| Crystal | Space group | System | measured | Method | Remark | Average volume per atom [A^3/atom] |
|---|---|---|---|---|---|---|
| Au2Mn | I4/mmm, #139 | - | - | GGA-PBEsol | - | 16 |
| SnTiCa2O6 | P4/mmm, #123 | - | - | rigid-ion Morse (force field) | - | 12 |
| RuLa2LiO6 | P2_1/c, #14 | -1.5% strain applied along the [010] axis | unstrained RuLa2LiO6 (P21/c): volume = 12.20 Å³/atom (diffraction) | MACE-MPA-0 (machine-learned potential) | not the ground state | 13 |
| BN | F-43m, #216 | pressurized to 4.5 GPa | BN (F-43m) at ambient pressure: volume = 5.91 Å³/atom (diffraction) | GGA-PBEsol | - | 6 |